crystal & symmetry & method & V/N [A^3/atom] & lab value \\
\hline
Ba2AcNbO6 & R-3 & r2SCAN & 17 & - \\
Ba₂FeMoO₆ & P4/mmm, tetragonal & r2SCAN+U & 13 & Ba2FeMoO6 (Fm-3m): volume 13.13 Å³/atom (diffraction) \\
Ga₄B₉N₉S₄ & R3̄m, rhombohedral & r2SCAN+rVV10 & 13 & - \\
Al₅C₃N & P6₃/mmc, hexagonal & r2SCAN & 11 & Al5C3N (P63mc): volume 11.22 Å³/atom (diffraction) \\
ThUAs₂ & R3̄m, rhombohedral & r2SCAN & 26 & - \\
FeCoP₃S & P2₁, monoclinic & r2SCAN & 13 & - \\
beta-YF3-type YbF₃ & - & r2SCAN & 12 & volume 11.68 Å³/atom (diffraction) \\
NiBe₂ & Fddd, orthorhombic & r2SCAN & 8 & - \\